Computed values

| Compound | Symmetry | measured | Functional | Volume per atom [Å3/atom] |
|---|---|---|---|---|
| Cs₂MoF₆ | P3̄m1 | - | r2SCAN+U | 19.0 |
| Ti₃Tl | I4/mmm | - | r²SCAN | 18.4 |
| calcium hexafluorophosphate | P4̄m2 | - | r2SCAN+rVV10 | 12.7 |
| Mg5VO6 | C2/m | - | r2SCAN+U | 9.5 |
| Mn23FeO32 | P-1 | - | r2SCAN+U | 11.3 |
| half-Heusler TiPdSn | F4̄3m | - | HSE06 | 19.4 |
| Ho₂GeCl₂ | P3̄m1 | - | r2SCAN+rVV10 | 25.6 |
| Ni₅Ge | Cmme | - | r²SCAN | 10.9 |
| BiZrO₄ | P1̄ | - | r²SCAN | 13.3 |
| Bi₂VO₅ | C2/c | - | r2SCAN+U | 15.1 |
| Na2BaSiS4 | I-42m | - | r²SCAN | 24.6 |
| Cu₂ZnSiSeS₃ | Cm | - | r²SCAN | 18.6 |
| Hg2SnSiAs4 | I-4 | - | r2SCAN+rVV10 | 25.9 |
| monoclinic lithium manganese(III) oxide | - | LiMnO2 (Pmmn): volume 9.24 Å³/atom (diffraction) | HSE06 | 9.2 |
| lithium hexahydroxostannate | P3̄1m | - | r²SCAN | 8.2 |
| Ti₃C₂N | P3̄m1 | - | r²SCAN | 9.9 |